cadmium manganese nickel oxide (Cd2MnNiO4) in P3m1, m/n superlattice, m = 1, n = 1
functional: LDA
remark: not the ground state
near-E_F spin polarization: -30.40 %

WSeTe, 2D sheet
functional: PBE+D3(BJ)
remark: doubtful
ionisation energy: 5.25 eV

BP (boron phosphide), 2D sheet, bilayer, one layer rotated by 180°, B at the hollow site
functional: GFN1-xTB (tight binding)
binding energy per unit area between the two layers: 0.748 J m⁻²

WSiGe in Pmmn, m/n superlattice, m = 2, n = 2
functional: PBE
average volume per atom: 14.5 Å^3/atom

BiSbSeTe2, sheet, two layers, turned 180°, Te over Bi
functional: HSE06@PBE
computed bandgap: 0.75 eV

SiGeN2O in Cm, m/n superlattice, m = 2, n = 2
functional: PBE
average electron effective mass: 0.45 m_0

Mg2AuAgCd2 intermetallic in P-6m2
functional: PBE
ΔE_f: -0.22 eV atom⁻¹

CoIrNi2Cu4 intermetallic in Pm, m/n superlattice, m = 1, n = 1
functional: r²SCAN
remark: doubtful: it includes the strain energy of another functional's geometry
ΔE_f: 0.06 eV atom⁻¹

zirconium nickel platinum germanide (Zr2NiPtGe2) in P-4m2, m/n superlattice, m = 1, n = 1
functional: PBE
average electron effective mass: 0.75 m_0

MnFe2Ni intermetallic in Pmmm
functional: PBE
average volume per atom: 11.8 Å^3/atom

Fe4Co2AgAu intermetallic in Pmmm, m/n superlattice, m = 1, n = 1
functional: PBE
density of states within about 0.4 eV of the Fermi energy: 0.825 states/eV per atom
near-E_F spin polarization: -57.06 %
maximum site-projected spin moment: 2.703 μ_B

ZrTaMo in Cmmm, 1 + 1 superlattice
functional: SevenNet-0 (machine-learned potential)
Hill shear modulus: 17.30 GPa
polycrystalline Young's modulus (Hill): 49.99 GPa
Voigt-Reuss-Hill Poisson ratio ν_VRH: 0.445
longitudinal wave velocity of the polycrystalline aggregate: 3.999 km s⁻¹
polycrystalline transverse sound velocity: 1.260 km s⁻¹
θ_D from the mean sound velocity: 161.0 K

FePtNi2 intermetallic in Pmm2
functional: MACE-MPA-0 (machine-learned potential)
average volume per atom: 12.5 Å^3/atom

Pt3Sb in I4/mmm
functional: vdW-DF-C09
remark: doubtful: it includes the strain energy of another functional's geometry
ΔE_f: -0.11 eV atom⁻¹

BaAgBi in P63/mmc
functional: PBE
ΔE_f: -0.68 eV atom⁻¹

WSe2 (tungsten diselenide), 2D sheet, 2L, parallel orientation, Se eclipsing Se
functional: rev-vdW-DF2
ionisation energy: 5.30 eV

PbZrO3 (lead zirconate) in P4mm
functional: PBE
remark: doubtful: it includes the strain energy of another functional's geometry
ΔE_f: -2.46 eV atom⁻¹

body-centered cubic molybdenum
functional: MACE-MPA-0 (machine-learned potential)
average volume per atom: 15.6 Å^3/atom
experiment: volume = 15.58 Å³/atom (diffraction)

ordered TaSn0.5Si0.5C2 in P3m1, m/n superlattice, m = 3, n = 3
functional: PBEsol
mass density: 8.509 g/cc
average nearest-neighbour interatomic distance: 2.031 Å
cell parameter a: 3.329 Å
c: 33.95 Å
average distance from Si to its 4 nearest neighbors: 1.968 Å
average distance from Sn to its 4 nearest neighbors: 2.156 Å

C15 HfV2 in Fd-3m
functional: SCAN
remark: doubtful: it includes the strain energy of another functional's geometry
ΔE_f: 0.04 eV atom⁻¹

Zr2AlAsTe2 in P-4m2
functional: PBE
ΔE_f: -0.84 eV atom⁻¹

VSSe, 2D sheet, 2L, θ = 180°, Se atop V
functional: LDA
density of states within about 0.2 eV of the Fermi energy: 0.836 states/eV per atom
maximum site-projected spin moment: 0.005 μ_B
near-E_F spin polarization: 1.84 %

Heusler Co2MnSb in Fm-3m
functional: PBE
net magnetic moment μ: 1.50 μB per atom

ordered In0.5Ga0.5N in I-42d
functional: PBEsol
computed bandgap: 0.25 eV
experiment: In0.5Ga0.5N (alloy, wurtzite, P63mc): band gap = 1.75 eV (film, 295 K, optical absorption)